Computed values

Cd3Mg2TeSe4 (I-4m2, tetragonal)
functional: G0W0 with spin-orbit coupling
calculated band gap: 2.3 eV

Ti8Pt8Si7Sb (F-43m)
functional: r2SCAN
calculated band gap: 0.0 eV

K2CdGeO4 (Pc)
functional: HSE06
calculated band gap: 4.0 eV

Bi2Se2S (Pnma, orthorhombic)
functional: HSE06
calculated band gap: 1.5 eV

CuMg2InTe4 (I-42m)
functional: HSE06
calculated band gap: 1.8 eV

Hf10BiCeO24 (P1, triclinic)
functional: r2SCAN
calculated band gap: 0.8 eV

Al25Ag5Se2S38 (C2, monoclinic)
functional: HSE06
calculated band gap: 2.1 eV

ReW6AgBa20O42 (R-3, rhombohedral)
functional: r2SCANh
calculated band gap: 2.7 eV

pyrochlore Ta2Hg2O7
functional: r2SCANh
calculated band gap: 1.9 eV
experiment: band gap = 1.8 eV (n-type electrode)

Ti2AgHg (P4/nmm)
functional: r2SCAN
calculated band gap: 0.0 eV

Ag7Se4O16 (Pm, monoclinic)
functional: r2SCAN
calculated band gap: 0.0 eV

Mg30HgZnSe32 (Pm-3m)
functional: r2SCAN+rVV10
calculated band gap: 1.3 eV

InTlSeS (R3m, rhombohedral)
functional: HSE06
calculated band gap: 0.8 eV

NbInN2 (P6_3/mmc, hexagonal)
functional: HSE06
calculated band gap: 0.6 eV

DyRbO2 (P6_3/mmc, hexagonal)
functional: HSE06
remark: 4f levels left out
calculated band gap: 5.3 eV

UCdO4 (P2_1/c, monoclinic)
functional: r2SCANh
calculated band gap: 3.1 eV

Zn3La4O4TeSe2S2 (I-4m2, tetragonal)
functional: HSEsol
calculated band gap: 2.1 eV

Ag2CdGeS4 (Pna21)
functional: r2SCANh
calculated band gap: 2.0 eV
experiment: band gap = 2.32 eV (UV/vis/NIR diffuse reflectance)

V7Ta8BiO40 (Cm, monoclinic)
functional: r2SCANh
calculated band gap: 2.8 eV

La5NSe4 (I4/m, tetragonal)
functional: r2SCAN
calculated band gap: 0.0 eV

Mg3CaO4 (R-3m, rhombohedral)
functional: HSE06
calculated band gap: 6.1 eV

In2TeSe2 (R-3m, rhombohedral)
functional: HSE06
calculated band gap: 0.0 eV

TaLaSr2O6 (Pc, monoclinic)
functional: HSE06
calculated band gap: 5.8 eV

SnSr3O (R-3m, rhombohedral)
functional: HSE06
calculated band gap: 1.0 eV